According to r2SCAN+rVV10, RbYTe2 (P63/mmc) has a static dielectric constant κ of 11.1. At the a learned potential, harmonic, on a structure that the potential relaxed and DFT didn't level, cubic ordered Mg0.5Zn0.5 (Pm-3m) shows a frequency of the softest zone-centre optic mode with a machine-learning interatomic potential (negative when imaginary) of 204 cm^-1, a highest Γ-point phonon frequency without LO-TO splitting (machine-learning potential) of 204 cm^-1, a phonon ω_min over cell-doubling q (ML potential, < 0 if imaginary) of -17 cm^-1, a largest imaginary phonon frequency from a machine-learning potential (given as negative, 0 if none) of -17 cm^-1 and a highest phonon frequency from a machine-learned interatomic potential of 249 cm^-1. At the r2SCAN+rVV10, for the best-conducting or the mean polarisation level, Na7TlSe2 (I4/mmm) shows a lowest plasmon energy for the most conductive or the average polarisation of 1.55 eV. According to hybrid DFT (HSE06), rhombohedral KBS2 (R-3c) has a theoretical smallest valence-to-conduction band separation at the same k-point of 3.73 eV. According to DFT (r2SCAN), trigonal SmHfN2Cl (P3m1) has a volumetric mass density of 7.25 g/cm3. At the HSE06 with spin-orbit coupling level, InOI (Pmmn) shows a theoretical band gap of 1.79 eV. At the r2SCAN+rVV10 level, rhombohedral Rb4PbBr6 (R-3c) shows a cell volume per atom of 37.4 Å3/atom. As measured, it has a volume of 38.41 Å³/atom (diffraction). According to DFT (r2SCAN), monoclinic BaPbP2S6 (Pc) has an E_f of -0.96 eV/atom.